Simulation summary

According to r2SCAN, NbPtNi4 [F-43m] has an electronic DOS in a window of about ±0.2 eV centered on the Fermi energy of 0.722 states/eV per atom.

At the LDA level, AuCuHgSiS4 [I-4] shows a mean atomic volume of 19.6 A^3/atom.

According to B3PW91, CsKPdCl4 [Pmmm] has a calculated band gap of 3.53 eV.

According to HSE12s, TaSi [I41md] (remark: without LO-TO splitting) has a top zone-centre optical mode of 395 cm^-1.

According to r2SCAN, FeBe3 [P4/mmm] (-0.8% uniaxial strain along [110]) (remark: not the ground state) has a mean atomic volume of 8.5 A^3/atom.

According to HSE06+D3(BJ), Nb3Te2 [I4/mmm] has a lowest q = 0 optical phonon frequency ν_opt (minus sign if imaginary) of 60.04 cm^-1.

At the LDA level, RuPt3 [Pmmm] (remark: doubtful: it includes the strain energy of another functional's geometry) shows a formation energy per atom of 0.03 eV atom⁻¹.

At the MS-B86bl level, Zn2Al7 [P-31m] (remark: doubtful) shows an electronic DOS in a window of about ±0.2 eV centered on the Fermi energy of 0.355 states/eV per atom.

According to PBEsol, wurtzite InN (-1.6% uniaxial strain along [11-20]) has a mean atomic volume of 15.3 A^3/atom. When unstrained InN (P63mc) is measured, the volume is 15.39 Å³/atom (diffraction).

According to r2SCAN+D3(BJ), As4S3O [P1] (+3% biaxial strain in the (001) plane, other dimensions held) has a mean nearest-neighbor separation of 2.126 Å, a smallest first-neighbour distance of sulfur of 2.273 Å and a maximum first-shell S–neighbour separation r_max of 2.353 Å.

At the LDA level, Hg4CdS5 [I-4m2] shows a formation energy per atom of -0.32 eV atom⁻¹.

According to LDA, Al3As2Sb [Cmc2_1] has a calculated smallest direct gap of 1.110 eV.